First-principles data

1. TiMoS2Se2 (space group P-6m2): DFT (LDA) (remark: doubtful: it includes the strain energy of another functional's geometry) E_f -1.0 eV per atom
2. B2NSb (space group No. 187): PET-OMat-S (machine-learned potential) (remark: doubtful: it includes the strain energy of another functional's geometry) E_f 1.6 eV per atom
3. Au2PbP2 (space group Cmcm): DFT-PBE (remark: doubtful: it includes the strain energy of another functional's geometry) E_f -0.1 eV per atom
4. ZrHfO4 (space group No. 4): SevenNet-l3i5 (machine-learned potential) E_f -3.5 eV per atom
5. Zr3HfO8 (space group No. 47): DFT-r2SCAN E_f -3.8 eV per atom
6. spinel magnesium gallate (space group No. 227): DFT-PBE (remark: doubtful: it includes the strain energy of another functional's geometry) E_f -2.1 eV per atom
7. RuAg (space group No. 187): DFT-PBE E_f 0.6 eV per atom
8. CdCoTe2 (space group R3m): DFT (LDA) (remark: not the ground state) E_f 0.2 eV per atom
9. HgZnTe2 (space group No. 160): r²SCAN+rVV10 (remark: doubtful: it includes the strain energy of another functional's geometry) E_f -0.3 eV per atom
10. potassium calcium iodide (space group No. 127): PET-MAD-S 1.6 (machine-learned potential) E_f -1.9 eV per atom
11. Al5NP4 (space group No. 160): DFT-PBE E_f -0.6 eV per atom
12. Sr2CdMoS6 (space group No. 87): DFT-PBEsol E_f -1.0 eV per atom
13. HfTaO4 (space group No. 88): TPSS (remark: doubtful: it includes the strain energy of another functional's geometry) E_f -2.9 eV per atom
14. Sc3InN4 (space group No. 12), C2/m site ordering, fraction of unlike pairs = 46%: SevenNet-0 (machine-learned potential) E_f -1.4 eV per atom
15. barium aluminum tantalate (space group No. 225), R-3 starting geometry: r²SCAN+D3(BJ) E_f -3.4 eV per atom
16. sodium magnesium fluoride (space group No. 62): DFT-PBE (remark: doubtful: it includes the strain energy of another functional's geometry) E_f -3.2 eV per atom; vs experimental value: formation enthalpy -1716 kJ/mol (298 K)